BaVSe3 (Pm-3m)
functional: PBEsol
average volume per atom: 23.9 Å^3/atom
expt.: BaVSe3 (P63/mmc): volume 24.87 Å³/atom (diffraction)